1. Ga$_{2}$In$_{2}$Co$_{2}$Fe in No. 69: r2SCAN meta-GGA (remark: doubtful) near-E$_{F}$ spin polarization -45.92 %, maximum phonon frequency at Γ (simulation cell) 313.1 cm-1
2. lutetium digermanate (Lu$_{2}$Ge$_{2}$O$_{7}$) in No. 12: DFT (PBEsol) mean atomic volume 13.6 A^3/atom; vs measured: Lu2Ge2O7 (P41212): volume = 12.57 Å³/atom (diffraction)
3. PdVSi in No. 194: r2SCAN meta-GGA magnetization M 0.76 μB per atom
4. InMgCa in No. 129, at 1 GPa: vdW-DF-cx calculated band gap 0.00 eV
5. BaSrCa2P2O in I4mm, tetragonal, under uniaxial strain of -1% in the [001] direction: DFT-LDA mean atomic volume 23.1 A^3/atom
6. epsilon-bismuth trioxide in No. 56: r2SCAN meta-GGA b 12.69 Å, unit-cell parameter c 5.603 Å, calculated density 8.507 g/cm³, average nearest-neighbor distance ⟨d$_{NN}$⟩ 2.111 Å, minimum distance from Bi to its nearest neighbors 2.093 Å, first-shell Bi bond distance (max.) 2.565 Å; vs measured: a = 4.955, b = 12.73, c = 5.585 Å (293 K, diffraction, on the paper's own axes); Bi2O3 (α (bismite), P21/c): density = 9.371 g/cm³ (298 K, X-ray density)
7. CsKS in No. 194: HSE06 hybrid DFT calculated band gap 2.63 eV
8. Co$_{4}$NbSc in No. 216: HSE06 hybrid DFT ΔH$_{f}$ 0.34 eV per atom
9. Sb2SnSe5 in P1, -0.8% biaxial strain in the (001) plane: r2SCAN+D3(BJ) elastic strain energy 0.266 meV per atom, mean in-plane stress σ$_{∥}$ (positive = tensile) -0.169 GPa
10. ZnMgLa$_{2}$N in No. 123: r2SCAN meta-GGA mean atomic volume 22.7 A^3/atom
11. AgNiC$_{4}$N$_{4}$ in No. 63: r2SCAN+D3(BJ) mean atomic volume 16.0 A^3/atom
12. PdV$_{5}$ in No. 65, at 4.5 GPa: r2SCAN+SOC mean atomic volume 13.1 A^3/atom